DFT results

HSE06 hybrid DFT gives BaAuMg$_2$Si (space group No. 107) a D(E) averaged from about 0.2 eV below to about 0.2 eV above E$_F$ of 0.349 states/eV per atom.

r2SCAN meta-GGA gives Zr$_4$V$_2$C$_3$ (space group No. 157) a formation energy of -0.5 eV atom⁻¹.

r2SCAN meta-GGA gives MgCdZnSe$_3$ (space group No. 44) an orientationally averaged electronic relative permittivity ε$_r$,∞ of 5.593 and an orientationally averaged refractive index in the long-wavelength limit of 2.365.

r2SCAN meta-GGA gives Hf$_2$Sn (space group No. 140) a lowest zone-center optical phonon frequency (negative if imaginary) of 34.65 cm-1.

OFR2 gives TiWCoCu (space group No. 47) (-1% uniaxial strain along [001]) an atomic volume of 13 Å³ per atom.

vdW-DF-C09 predicts that NaYSeTe (space group No. 160) has a computed direct band gap of 2.166 eV.

PET-OMat-S (machine-learned potential) predicts that MgBe$_2$ZnSe$_4$ (space group No. 111) has an atomic volume of 21 Å³ per atom.

r2SCAN meta-GGA gives A15 wolfram (+2.4% biaxial strain in the (110) plane, other dimensions held) a mean distance to the closest neighbouring atom of 2.632 Å, a shortest center-to-vertex distance in the W coordination polyhedron of 2.557 Å and a longest center-to-vertex distance in the W coordination polyhedron of 3.172 Å.

r2SCAN meta-GGA predicts that YZn2SbO6 (space group R3) has a lowest zone-center optical phonon frequency (negative if imaginary) of 82.38 cm-1, an orientationally averaged electronic relative permittivity ε$_r$,∞ of 4.043, an orientationally averaged refractive index in the long-wavelength limit of 2.011 and a n$_e$ − n$_o$ of -0.036.

r2SCAN meta-GGA predicts that Ta2NbW3 (space group P4/mmm) has a cell length a of 3.228 Å, a length of lattice vector c of 9.672 Å, a calculated density of 16.58 g/cm³, a mean distance to the closest neighbouring atom of 2.793 Å and an average distance d$_{avg}$ from W to the 8 nearest atoms of 2.794 Å.

r²SCAN+D4 gives Na$_5$H$_4$Cl (space group No. 71) (remark: doubtful) a hole effective mass (harmonic mean over directions) of 1.984 m_e.

PET-MAD-S 1.6 (machine-learned potential) gives CdMg$_4$S$_2$Se$_3$ (space group No. 44) a bulk modulus of 52 GPa.

DFT (PBEsol) predicts that HfAg (space group No. 129) has a D(E) averaged from about 0.2 eV below to about 0.2 eV above E$_F$ of 0.521 states/eV per atom, a mean magnitude of the group velocity on the Fermi surface of 4.786 10⁵ m/s, a Voigt–Reuss–Hill shear modulus of 58.73 GPa, an aggregate Young's modulus Y (VRH) of 153.6 GPa, a C$_{11}$ of 179.0 GPa and a C$_{12}$ of 112.0 GPa.

HSE06 hybrid DFT predicts that BaAl5 (space group P6/mmm) (remark: without LO-TO splitting) has a highest Γ-point phonon frequency of 303 cm-1.

DFT (PBEsol) gives cesium hexafluorobromate(V) (space group No. 166) (remark: without LO-TO splitting) a highest Γ-point phonon frequency of 554 cm-1. Measurements on CsBrF6 (R-3) find a highest zone-centre phonon of 562 cm⁻¹ (powder, Raman).

evGW@r²SCAN predicts that Mg2Hg2Se3Te (space group P3m1) (+1% biaxial strain in the (0001) plane) has a computed band gap of 0.8 eV.